Simulation summary

## FeMn2Sn intermetallic (space group Fm-3m)
PET-OMat-S (machine-learned potential) results
G_VRH: 30.26 GPa
E_VRH: 84.68 GPa
second-order elastic constant C11: 142.8 GPa
second-order elastic constant C12: 138.1 GPa
second-order elastic constant C44: 89.80 GPa
VRH Poisson's ratio: 0.399

## CdTe (space group I-4m2)
r2SCAN results
near-Fermi-level density of states (DOS, window half-width ≈ 0.2 eV): 0.321 states/eV per atom
mean magnitude of the group velocity on the Fermi surface: 10.95 10⁵ m/s

## aluminum zirconium carbide (Al4ZrC4) (space group P-3m1), -2% [1-100] uniaxial strain
r2SCAN results
near-Fermi-level density of states (DOS, window half-width ≈ 0.4 eV): 0.103 states/eV per atom
strain energy: 4.832 meV/atom
σ_uniaxial (tensile > 0): -6.645 GPa

## ScInN2 (space group R-3m)
PBE0 results
calculated minimum vertical band gap: 4.123 eV

## hexagonal manganese monotelluride, under biaxial strain of -3% in the (0001) plane
LDA results
volume: 20.8 Å^3/atom
lab value: unstrained MnTe (P63/mmc): volume 25.70 Å³/atom (300 K, diffraction)

## hafnium titanium tin oxide (HfTiSn2O8) (space group P3m1), uniaxial strain ∥ [0001]: +1.5%, transverse dimensions constant
PBE results
strain energy: 1.881 meV/atom
σ_uniaxial (tensile > 0): 1.604 GPa

## HfSnS2Se2 (space group P3m1), uniaxial strain ∥ [11-20]: -2.25%, transverse dimensions constant
rVV10 results
lowest zone-center optical phonon frequency (negative if imaginary): 19.37 cm-1

## CdZn2SeTe2 (space group Cm), under biaxial strain of +1.2% in the (010) plane
vdW-DF2 results
average electron effective mass: 0.05 mₑ

## Li2AlBZrO6 (space group R3m)
PBE results
formation enthalpy: -2.49 eV atom⁻¹

## tetragonal BaTiO3 (space group P4mm), -0.5% uniaxial strain along [001]
TPSS results
remark: doubtful
directional harmonic mean hole mass ⟨1/m_h*⟩⁻¹: 1.246 mₑ

## Cd6S3Se2Te (space group P31m)
LDA results
directional harmonic mean hole mass ⟨1/m_h*⟩⁻¹: 0.162 mₑ
G_VRH: 16.52 GPa
E_VRH: 45.21 GPa
second-order elastic constant C11: 80.22 GPa
second-order elastic constant C12: 47.81 GPa

## CSi7 (space group R3), under biaxial strain of +1.6% in the (0001) plane, other dimensions fixed
PBE results
near-Fermi-level density of states (DOS, window half-width ≈ 0.2 eV): 0.115 states/eV per atom
strain energy: 5.590 meV/atom
average in-plane normal stress (+ tensile, − compressive): 3.379 GPa

## Zn2SeTe (space group R3m), -2% biaxial strain in the (0001) plane
PET-MAD-S 1.6 (machine-learned potential) results
lowest zone-center optical phonon frequency (negative if imaginary): 53.01 cm-1

## HfTiNb2Si4 (space group Pm), +1.5% biaxial strain in the (100) plane
r2SCAN results
near-Fermi-level density of states (DOS, window half-width ≈ 0.2 eV): 0.479 states/eV per atom
strain energy: 7.023 meV/atom
average in-plane normal stress (+ tensile, − compressive): 4.872 GPa

## calcium molybdenum iron silicide (Ca2MoFeSi2) (space group P-4m2), under 3 GPa pressure
optB88-vdW results
calculated energy band gap: 0.00 eV

## CdZn2S2Se (space group P3m1), in the unit cell of MgZn2S2Se
mBJ results
directional harmonic mean hole mass ⟨1/m_h*⟩⁻¹: 0.476 mₑ